First-principles data

DFT (r2SCAN) gives tetragonal Ni5Fe4Te4 in #87 an atomic volume of 17.2 Å³/atom.
DFT (PBEsol) predicts that rhombohedral Pr3Si2(11-26) surface in #148 has a specific surface energy of 1.01 J/m2.
r2SCAN+D4, harmonic gives ThTe2 in P-3m1 a lowest Γ-point optical phonon frequency (r2SCAN, negative if imaginary) of 98 cm⁻¹, a highest q = 0 phonon frequency from the analytic part of the r2SCAN dynamical matrix of 148 cm⁻¹, a r2SCAN frequency of the softest cell-doubling mode (imaginary shown as negative) of 14 cm⁻¹, a frequency of the leading phonon instability in r²SCAN (negative, 0 if no mode is unstable) of 0 cm⁻¹, a maximum phonon wavenumber at the r2SCAN level of 158 cm⁻¹ and a mode-averaged phonon frequency ω_avg from the r2SCAN meta-GGA of 93 cm⁻¹.
RPBE predicts that Ni2BiSb in P-6m2 (slab: large) has a H adsorption energy (RPBE) of -0.24 eV, a S adsorption energy (RPBE) of -0.63 eV and a hydrogen adsorption energy minus sulfur adsorption energy calculated with the RPBE functional of 0.39 eV.
DFT (PBEsol) gives tetragonal Cr3Ir2Au2 in #139 a theoretical density of 15.78 g cm⁻³, an energy relative to the most stable decomposition products of 98 meV per atom and a density of states at the Fermi level of 0.89 per eV per atom.
DFT (r2SCAN) predicts that trigonal Bi2Cd3I12 in #162 has a ΔHf of -0.63 eV atom⁻¹.
DFT (r2SCAN) gives rhombohedral CaHf3N4 in #166 a total magnetic moment per atom of 0.00 μB per atom.
an optimally tuned hybrid (PBE-based) predicts that tetragonal CsScTe2 in #140 has a tuned percentage of short-range HF exchange of 39.1 % and a Wannier function spread (tuning orbital) of 3.48 Å².
r2SCANh predicts that tetragonal Mg15Hf16RuN32 in #115 has a theoretical Eg of 1.89 eV.
r2SCAN+rVV10 gives trigonal Cd3Si2Se6(10-12) surface in #163 a specific surface energy of 0.46 J/m2.
PBEsol, at the ground state's structure predicts that delta-strontium metasilicate has an estimated energy separation from the Ce³⁺ 5d state to the conduction band minimum of 0.93 eV.
hybrid DFT (HSE06) predicts that monoclinic Na2ZnGeS4 in #7 has a theoretical Eg of 3.72 eV.
r2SCAN+rVV10 gives Cr2Ge3O12 in C2/c a shear modulus μ of 51 GPa and a tensile modulus of 132 GPa.
DFT (r2SCAN) gives orthorhombic NaY2CuSe4 in #63 a hydrogenic acceptor binding energy of 59.6 meV, an acceptor Bohr radius of 6.6 Å, an Eb (hydrogenic donor) of 77.2 meV, a donor Bohr radius of 5.1 Å and a static dielectric constant for point-charge screening of 18.4.
r2SCAN+rVV10 gives antimonselite (antimony selenide) a ΔHf of -0.29 eV atom⁻¹. In experiments on it, the formation enthalpy is -127.9 kJ/mol (powder, 298.15 K, direct-synthesis block calorimetry).
rev-vdW-DF2 gives MgTe in Pnma a total magnetic moment per atom of 0.00 μB per atom.
DFT (r2SCAN) gives monoclinic Tl2Ti2O5 in #12 a shear modulus μ of 23 GPa and a tensile modulus of 63 GPa.
DFT (r2SCAN) gives Nb2AsSe2 in P63/mmc a K0 of 49 GPa.
DFT (PBEsol) gives tetragonal MgRu2Al2 in #139 a shear modulus μ of 83 GPa and a tensile modulus of 209 GPa.
hybrid DFT (HSE06) gives Tl3In3WO12 in R3 a theoretical minimum direct band gap of 2.36 eV.
DFT (r2SCAN) predicts that hexagonal Co10Te3 in #194 has a theoretical density of 7.95 g cm⁻³, an energy relative to the most stable decomposition products of 192 meV per atom, an atomization energy per atom of 4.03 eV atom⁻¹ and a density of states at the Fermi level of 0.55 per eV per atom.
the study of adsorption in HSE06 (starting from r2SCAN's structures) gives rhombohedral SrCa3SnSi(0001) surface in #166 an energy of oxygen adsorption with the Heyd–Scuseria–Ernzerhof (HSE06) functional of -0.22 eV, an energy of sulfur adsorption with the Heyd–Scuseria–Ernzerhof (HSE06) functional of -1.69 eV and a ΔΔE_ads(O − S) from HSE06 hybrid DFT of 1.47 eV.
r2SCAN+rVV10 predicts that αII-vanadyl phosphate has an electron self-trapping energy of 0.51 eV and a self-trapped electron level depth of 1.20 eV.
DFT (r2SCAN) predicts that rhombohedral LiMg2Hf4B12H in #160 has an atomic volume of 9.9 Å³/atom.